Simulation summary

cooperite (platinous sulfide), -0.75% isotropic strain within the (001) plane
functional: GFN1-xTB (tight binding)
remark: doubtful: it relaxed to a cell whose proportions differ from the given one's by over 8%
frequency of the lowest Γ-point optical mode (negative values denote imaginary frequencies): 75.46 cm⁻¹

VNiGe [Pnma, No. 62]
functional: DFT (r2SCAN)
DOS within ~0.4 eV of EF: 0.743 states/eV per atom

NaNCO [R-3, No. 148]
functional: rev-vdW-DF2
calculated bandgap energy: 4.73 eV

Co2Ni2CuAl5 [P2/m, No. 10]
functional: EAM (force field)
remark: without LO-TO splitting
highest-frequency Γ mode without LO–TO splitting: 309 cm⁻¹

LiO2Br [P42/ncm, No. 138], +2.4% isotropic strain within the (001) plane
functional: HSE06+D3
calculated bandgap energy: 3.32 eV

Fe3GaGe2 [P6/mmm, No. 191]
functional: DFT (PBEsol)
heat of formation: -0.24 eV/atom

Zr2AuGa3 [R-3m, No. 166], -1.2% isotropic strain within the (11-20) plane
functional: DFT (r2SCAN)
unit-cell parameter a: 5.260 Å
lattice constant c: 12.76 Å
ρ: 9.494 g/cm³
mean distance to the closest neighbouring atom: 2.765 Å
d_min(Zr–first shell): 3.065 Å
longest Zr bond length in the first coordination shell: 3.261 Å

ordered Ga0.625Al0.375P0.125Sb0.875 [Pmm2, No. 25]
functional: DFT-LDA
me*: 0.13 m₀

C6H4N2O4 [P21/c, No. 14], 1.5 GPa
functional: HSE06+D3
calculated direct band gap: 3.398 eV

HfPt2Se6 [C2/m, No. 12]
functional: r²SCAN+rVV10
calculated direct band gap: 1.005 eV

Ba2Mg6Si2Ge [Amm2, No. 38]
functional: r²SCAN-L
DOS within ~0.4 eV of EF: 0.373 states/eV per atom

YScTl2Se4 [P-1, No. 2], P2/m atomic arrangement
functional: DFT (r2SCAN)
average volume per atom: 27.7 Å³/atom

Sc5Sn3 [P63/mcm, No. 193]
functional: DFT (r2SCAN)
average volume per atom: 23.5 Å³/atom
measured: volume = 22.85 Å³/atom (diffraction)

In5AlP3Sb3 [Amm2, No. 38]
functional: MACE-MPA-0 (machine-learned potential)
bulk modulus: 52 GPa

TiV3Co4Ge4 [Pm, No. 6]
functional: DFT-LDA
remark: doubtful: it includes the strain energy of another functional's geometry
heat of formation: -0.44 eV/atom

Sb4AlP5 [I-4m2, No. 119]
functional: r²SCAN+D3(BJ)
DOS within ~0.2 eV of EF: 0.333 states/eV per atom

Zn4PbGeO8 [C2/m]
functional: DFT (PBEsol)
me*: 0.20 m₀

indium gallium zinc oxide [R3m, No. 160], sheared by +3% between the [11-20] and [1-100] axes
functional: mBJ
remark: doubtful
mh* (harmonic average over directions): 1.796 m₀

pyrite-type plumbic oxide, +3% [001] uniaxial strain
functional: TM
strain-induced change in total energy: 4.382 meV/atom
σ_uniaxial (tensile > 0): 3.768 GPa

ordered Hf0.5Zr0.5TiAs [I4mm, No. 107]
functional: MACE-MPA-0 (machine-learned potential)
average volume per atom: 17.3 Å³/atom

TaWCoAl6 [P2, No. 3]
functional: DFT (PBEsol)
average volume per atom: 14.9 Å³/atom

Sr4TiRuO8 [Cmmm, No. 65]
functional: DFT (r2SCAN)
heat of formation: -2.90 eV/atom

SiGeS4 [I-4]
functional: hybrid DFT (HSE06)
unit-cell parameter a: 5.645 Å
lattice constant c: 8.828 Å
ρ: 2.703 g/cm³
mean distance to the closest neighbouring atom: 2.144 Å
d_min(Si–first shell): 2.127 Å
longest Si bond length in the first coordination shell: 2.127 Å

ordered ZnS0.25Se0.5Te0.25 [R3m, No. 160]
functional: AK13
calculated direct band gap: 1.708 eV

ZrIr2Au [P4/mmm, No. 123]
functional: vdW-DF-cx
average volume per atom: 16.1 Å³/atom

SrPbHf2O6 [Pmma, No. 51], Pmma site ordering, fraction of unlike pairs = 67%
functional: DFT (r2SCAN)
reflectance at 589 nm: 15.03 %
real part of the complex refractive index at 589 nm: 2.266
absorption index k at 589 nm: 0.000
real part of the complex refractive index at 193 nm: 2.504
absorption index k at 193 nm: 1.466

Ir7Sn [Fm-3m, No. 225]
functional: PET-MAD-S 1.6 (machine-learned potential)
average volume per atom: 14.7 Å³/atom

MnGe2 [I4/mmm, No. 139]
functional: HISS
DOS within ~0.2 eV of EF: 0.405 states/eV per atom
spin polarisation of the electronic states near the Fermi level: -23.22 %
maximum site-projected spin moment: 4.328 Bohr magnetons

YNbSe4 [C2/c, No. 15], +1.5% isotropic strain within the (100) plane
functional: hybrid DFT (HSE06)
calculated direct band gap: 0.860 eV

Ag2Li2MoO4 [C2/m, No. 12], lattice fixed to that of Na2Li2MoO4
functional: hybrid DFT (HSE06)
total magnetic moment per atom: 0.11 μB per atom

Pt8SeS7 [P1], +0.8% uniaxial strain along [010]
functional: hybrid DFT (HSE06)
calculated direct band gap: 1.302 eV
strain-induced change in total energy: 0.478 meV/atom
σ_uniaxial (tensile > 0): 1.163 GPa

BaSr2CdTe4 [P2/m]
functional: DFT (PBEsol)
ρ: 5.444 g/cm³
mean distance to the closest neighbouring atom: 3.195 Å
unit-cell parameter a: 8.081 Å
cell parameter along the b axis: 4.615 Å
lattice constant c: 8.155 Å
angle β between the conventional lattice vectors a and c: 110.3 degrees